When In2Se3 (R3m) is measured, the volume is 27.25 Å³/atom (diffraction). According to r²SCANh, In2Se3 (R3m) has an average volume per atom of 28.2 Å^3/atom.
According to r²SCAN+rVV10, Zr$_{2}$AlSb$_{2}$ (P1) has an average volume per atom of 21.7 Å^3/atom.
At the r²SCAN level, Gd$_{2}$IrO$_{5}$ (P4$_{2}$/m) shows an average volume per atom of 13.9 Å^3/atom.
At the r²SCAN level, V$_{2}$Mn$_{3}$Ge (P-3m1) shows an average volume per atom of 13.6 Å^3/atom.
According to r²SCAN+rVV10, MgSbTe (P4/mmm) has an average volume per atom of 30.7 Å^3/atom.
According to r²SCAN+U, CsTiO2 (I-42d) has an average volume per atom of 19.1 Å^3/atom.
According to PBEsol, Sr$_{3}$NiPd$_{8}$ (P-6m2) has an average volume per atom of 18.4 Å^3/atom.
According to r²SCAN, CoNi (Fd-3m) has an average volume per atom of 10.6 Å^3/atom.
According to r²SCAN+U+rVV10, TiW$_{2}$O$_{7}$ (P1) has an average volume per atom of 13.1 Å^3/atom.
According to r²SCAN+rVV10, LaYNiS$_{5}$ (C2/m) (non-spin-polarized) has an average volume per atom of 20.3 Å^3/atom.
According to r²SCAN+rVV10, Hf$_{6}$AlP$_{2}$ (C2/c) has an average volume per atom of 18.2 Å^3/atom.
At the r²SCAN level, SrW$_{5}$Ge$_{3}$ (P2$_{1}$/m) shows an average volume per atom of 19.0 Å^3/atom.